Calculated properties

Ca2SeTe [P4/mmm]
functional: LDA
average volume per atom: 27.4 Å3/atom

ScTe [No. 187]
functional: rSCAN
average volume per atom: 25.5 Å3/atom
lab value: ScTe (P63/mmc): volume = 24.71 Å³/atom (293 K, diffraction)

SrRu2Ge2 [I4/mmm]
functional: HISS
average volume per atom: 19.0 Å3/atom

LuOs₄Si₄Y [No. 65]
functional: PBEsol
average volume per atom: 16.3 Å3/atom

O₃SiSr [No. 148]
functional: r2SCAN
average volume per atom: 11.6 Å3/atom
lab value: O3SiSr (C2/c): volume = 14.87 Å³/atom (293 K, diffraction)

Pd [No. 225], +3.6% [110] uniaxial strain
functional: GFN1-xTB (tight binding)
average volume per atom: 15.9 Å3/atom
lab value: unstrained Pd (Fm-3m): volume = 14.75 Å³/atom (diffraction)

GeMg₂O₄ [No. 227]
functional: LDA
average volume per atom: 9.8 Å3/atom
lab value: volume = 10.01 Å³/atom (diffraction)

L12 Ni₃Pd
functional: WC
average volume per atom: 11.6 Å3/atom

LaPt4Zn [P-6m2]
functional: optB88-vdW
average volume per atom: 19.0 Å3/atom

MoO3 [P63], +2.4% biaxial strain in the (10-10) plane
functional: PET-OMat-S (machine-learned potential)
average volume per atom: 13.0 Å3/atom
lab value: unstrained MoO3 (Pnma): volume = 12.68 Å³/atom (293 K, diffraction)

ordered GaP₀.₈Sb₀.₂ [No. 160], at a pressure of 4.5 GPa
functional: r2SCAN
average volume per atom: 20.7 Å3/atom

BiI₃Mn₃ [No. 6]
functional: LDA
remark: not the ground state
average volume per atom: 32.2 Å3/atom